Simulation summary

When C₁₈H₁₆N₂O₄ (space group P1̄, no. 2) (at 3 gigapascals) is calculated with PET-OMat-S+D3(BJ) (machine-learned potential), the volume is 8.1 Å³/atom. As measured, C18H16N2O4 (P-1) at ambient pressure has a volume of 9.92 Å³/atom (293 K, diffraction).
We ran MACE-MPA-0 (machine-learned potential) on Ag2ZnSnSTe3 (space group Cm) and found that its volume is 30.4 Å³/atom.
When C15 NbCo₂ (-2.4% [111] uniaxial strain) is calculated with DFT-r2SCAN, the volume is 12.2 Å³/atom. Experimentally, unstrained NbCo2 (Fd-3m) has a volume of 12.95 Å³/atom (diffraction).
We ran PET-MAD-S 1.6 (machine-learned potential) on SiGe₅O₁₂ (space group Cm, no. 8) and found that its volume is 14.4 Å³/atom.
When ZrW3 (space group Immm) is calculated with DFT-PBEsol, the volume is 16.8 Å³/atom.
When NaCaIrH₆ (space group P4/nmm, no. 129) is calculated with CHGNet 0.3.0 (machine-learned potential), the volume is 10.9 Å³/atom.
We ran DFT-PBEsol on ordered Hf₀.₂₅Zr₀.₂₅Ti₀.₅N (space group R3m, no. 160) (at 9 gigapascals) and found that its volume is 10.2 Å³/atom.
When Sc₂HfIn (space group P4/mmm, no. 123) is calculated with PET-OMat-S (machine-learned potential), the volume is 23.0 Å³/atom.
We ran DFT-r2SCAN on KTlBiH (space group P3m1, no. 156) and found that its volume is 30.0 Å³/atom.
When TiFe₄Ir (space group F4̄3m, no. 216) (+1.2% [001] uniaxial strain) is calculated with MACE-MPA-0 (machine-learned potential), the volume is 12.9 Å³/atom.
When CaB₆ (calcium hexaboride) (space group Pm3̄m, no. 221) is calculated with DFT-r2SCAN, the volume is 10.1 Å³/atom. Measurements on CaB6 (Pm-3m) find a volume of 10.17 Å³/atom (diffraction).
We ran DFT-r2SCAN on Y₃Ta₂N₅O₂ (space group I4/mmm, no. 139) (at 5 gigapascals) and found that its volume is 13.0 Å³/atom.
We ran DFT-PBEsol on NbWAgCu (space group Pmm2) and found that its volume is 15.3 Å³/atom.
When orthorhombic cadmium diphosphide (at 3 gigapascals) is calculated with DFT-PBEsol, the volume is 21.8 Å³/atom. Experimentally, CdP2 (Pna21) at ambient pressure has a volume of 23.07 Å³/atom (diffraction).
We ran MACE-MPA-0 (machine-learned potential) on CrCuNi₂ (space group F222, no. 22) and found that its volume is 11.7 Å³/atom.
When C10H16N4O4 (space group P21/c) (at 1 GPa) is calculated with r2SCAN+D3(BJ), the volume is 8.7 Å³/atom. In the lab, C10H16N4O4 (P21/c) at ambient pressure shows a volume of 9.21 Å³/atom (150 K, diffraction).
We ran DFT-r2SCAN on D019 Ni₃Sn and found that its volume is 12.6 Å³/atom. In the lab, it shows a volume of 12.89 Å³/atom (diffraction).
When MgTiCdGa (space group Pmmm) (-1.5% biaxial strain in the (010) plane) is calculated with DFT-PBEsol, the volume is 17.1 Å³/atom.
When CeRuCr (space group Imma, no. 74) is calculated with DFT-PBEsol (remark: not the ground state; doubtful), the volume is 16.4 Å³/atom.
When C₁₈H₁₂CuS₁₂ (space group P1̄, no. 2) is calculated with HSE06+D3(BJ), the volume is 12.2 Å³/atom. In the lab, it shows a volume of 12.90 Å³/atom (293 K, diffraction).
We ran SevenNet-l3i5 (machine-learned potential) on SiSeS (space group P4/mbm, no. 127) (remark: doubtful: it relaxed to a cell whose proportions differ from the given one's by over 8%) and found that its volume is 19.1 Å³/atom.
When YCuP₂Se₆ (space group P3̄1c, no. 163) is calculated with rev-vdW-DF2, the volume is 24.4 Å³/atom.
We ran DFT-PBEsol on Mo₂AuSe₄ (space group Fd3̄m, no. 227) (remark: not the ground state) and found that its volume is 21.6 Å³/atom.
We ran PET-OMAD-S (machine-learned potential) on Ti2Ir (space group Fd-3m) and found that its volume is 16.0 Å³/atom.
We ran DFT-r2SCAN on Ti3Ru2Ir (space group I4/mmm) (I4/mmm order with 67% unlike pairs) and found that its volume is 14.6 Å³/atom.
We ran HSE06+D3 on epsilon-tellurium tetraiodide (ε_biax = +2.4% in the (001) plane) and found that its volume is 46.2 Å³/atom.
When In6N2P3Sb (space group Pm) (-0.5% biaxial strain in the (010) plane) is calculated with PET-OMat-S (machine-learned potential), the volume is 23.7 Å³/atom.
When Be₃Zn₃S₄Te₂ (space group P3m1, no. 156) (ε_biax = +0.75% in the (0001) plane) is calculated with PET-OMat-S (machine-learned potential), the volume is 20.3 Å³/atom.
When Fe14AlSn (space group Cmmm) is calculated with DFT-PBEsol, the volume is 11.6 Å³/atom.
When Cu₄BeZnGe₂Se₆Te₂ (space group Pm, no. 6) (ε_biax = -0.8% in the (001) plane) is calculated with PET-OMat-S (machine-learned potential), the volume is 22.7 Å³/atom.
We ran MACE-MPA-0 (machine-learned potential) on PtCu₃Al (space group Imm2, no. 44) and found that its volume is 13.1 Å³/atom.
We ran DFT (LDA) on B₄P₃As (space group R3m, no. 160) and found that its volume is 11.8 Å³/atom.